orthorhombic As<sub>4</sub>Cs<sub>4</sub>HfTi (space group No. 23)
functional: r2SCAN+rVV10
E<sub>form</sub>: -0.84 eV per atom

YPd2Si (space group Pnma), (111) surface
functional: GGA-PBEsol
surface energy σ: 1.61 J m⁻²

tetragonal CaO<sub>5</sub>SiSr<sub>2</sub> (space group No. 130)
functional: r²SCAN
mean atomic volume: 14.7 Å^3/atom

TeSe2 (space group C2)
functional: r²SCAN
incompressibility: 15 GPa

tetragonal BeGeP<sub>2</sub> (116) (space group No. 122)
functional: r²SCAN
surface energy σ: 1.23 J m⁻²

monoclinic Ag<sub>2</sub>SSnTe<sub>3</sub>Zn (space group No. 8)
functional: r2SCAN+rVV10
shear modulus: 15 GPa
Young's modulus of elasticity: 41 GPa

hexagonal Ge<sub>3</sub>Th<sub>5</sub> (space group No. 193)
functional: r²SCAN
mean formation energy of a set of vacancies: 1.76 eV

spinel FeS<sub>4</sub>Sc<sub>2</sub>
functional: r²SCAN
E<sub>form</sub>: -1.70 eV per atom

triclinic AgGe<sub>20</sub>N<sub>40</sub>Zn<sub>19</sub> (space group No. 1), Va<sub>N</sub><sup>0</sup> center
functional: r²SCAN
total magnetic moment difference (cell with one vacancy minus perfect cell): -1 Bohr magnetons

monoclinic Ni<sub>5</sub>PtTaTe<sub>2</sub> (100) (space group No. 12), nonmagnetic calculation
functional: r²SCAN
surface energy σ: 0.28 J m⁻²

Ba3GaN3 (space group Cmcm), (010) surface
functional: r²SCAN
surface energy σ: 0.37 J m⁻²

monoclinic BiO<sub>2</sub>Rb (110) (space group No. 15)
functional: r²SCAN
surface energy σ: 0.26 J m⁻²

rhombohedral AlCaO<sub>6</sub>PbTa (space group No. 146), N<sub>O</sub> center
functional: r2SCAN, against HSE06's band edges
acceptor ionization energy: 1.12 eV
deepest-level depth for N: 1.12 eV

CuScTi12O26 (space group C2/m)
functional: r2SCAN+U
crystal density: 3.96 g/cm³

orthorhombic AlCa<sub>2</sub>GaO<sub>5</sub> (space group No. 46)
functional: HSE
total magnetic moment per atom: 0.00 μB/atom

Hg5Cd5Te2S8 (space group P21)
functional: HSE
theoretical min. direct gap: 1.08 eV

orthorhombic GaW<sub>3</sub> (space group No. 53)
functional: r²SCAN
mean atomic volume: 15.6 Å^3/atom

monoclinic As31GdSe32Te16 (space group Cm)
functional: r2SCAN+rVV10
theoretical bandgap energy: 0.79 eV

monoclinic AlLa<sub>2</sub>N<sub>3</sub> (space group No. 15)
functional: r²SCAN
mean atomic volume: 15.3 Å^3/atom

tetragonal BiCsMg (space group No. 129)
functional: r²SCAN
incompressibility: 17 GPa

BaMo3(OH)S3 (space group P21/m)
functional: r²SCAN
E<sub>form</sub>: -1.28 eV per atom

tetragonal As<sub>3</sub>Gd<sub>5</sub>Sr<sub>2</sub>Te<sub>4</sub> (space group No. 139)
functional: r²SCAN
mean atomic volume: 30.0 Å^3/atom

monoclinic GeHfO<sub>4</sub> (space group No. 5)
functional: r²SCAN
E<sub>form</sub>: -2.78 eV per atom

hexagonal CuSe (space group No. 186), compare: structure
functional: GGA-PBEsol
GGA-PBEsol atomic volume: 19.59 Å^3/atom
energy of formation ΔE<sub>f</sub> (GGA-PBEsol): -0.091 eV per atom
expt.: CuSe (P63/mmc): volume = 19.31 Å³/atom (diffraction), formation enthalpy = -39.5 kJ/mol, or -0.205 eV/atom (298 K)

MgRh3Ge2 (space group Pnma), (212) surface
functional: r²SCAN
surface energy σ: 1.36 J m⁻²

orthorhombic AlCa<sub>3</sub>Sc<sub>3</sub>Si<sub>2</sub> (space group No. 69)
functional: r²SCAN
theoretical bandgap energy: 0.00 eV

rhombohedral BaGe<sub>2</sub>La<sub>9</sub>S<sub>8</sub> (space group No. 166)
functional: r²SCAN
shear modulus: 41 GPa
Young's modulus of elasticity: 104 GPa

tetragonal NiPt<sub>5</sub>TaV (space group No. 123)
functional: r²SCAN
maximum on-site magnetic moment: 1.85 Bohr magnetons
saturation magnetisation μ_0M_s: 0.21 T
unsigned degree of spin polarisation at E<sub>F</sub>: 77 %
magnetic energy difference ΔE = E<sub>other</sub> − E<sub>FM</sub> (lowest-energy other order): 16 meV per magnetic atom

Rh3SnBi (space group Pnma)
functional: r²SCAN
crystal density: 11.66 g/cm³
energy above the convex hull of competing phases: 34 meV per atom
cohesive energy: 4.64 eV per atom
total density of states (TDOS) at E<sub>F</sub>: 0.53 per eV per atom

monoclinic CuNiO<sub>2</sub> (space group No. 12)
functional: r2SCAN+U+rVV10
E<sub>form</sub>: -1.01 eV per atom

monoclinic BaBi<sub>2</sub>O<sub>4</sub> (space group No. 12)
functional: r2SCAN+U
mean atomic volume: 22.1 Å^3/atom

triclinic Co<sub>9</sub>Ga<sub>8</sub>Sb<sub>2</sub> (10-1) (space group No. 2)
functional: r²SCAN
vacuum work function: 4.57 eV